DFT results

crystal & symmetry & case & experiment & method & volume [Å^3/atom] \\
\hline
LiLaHfTiO$_{6}$ & F$\bar{4}$3m & at 2.5 GPa & - & r²SCAN & 12 \\
A15 Ta3Au & Pm-3n & -3% biaxial strain in the (110) plane & unstrained Ta3Au (Pm-3n): volume = 17.78 Å³/atom (diffraction) & GGA-PBEsol & 17 \\
zinc blende ZnTe & - & (001)-plane biaxial strain: -1.5% & unstrained ZnTe (F-43m): volume = 28.22 Å³/atom (diffraction) & GGA-PBE & 29 \\
BiSb$_{3}$Se$_{4}$Te$_{2}$ & Pm & (001)-plane biaxial strain: -3% & - & MACE-MPA-0+D3(BJ) (machine-learned potential) & 28 \\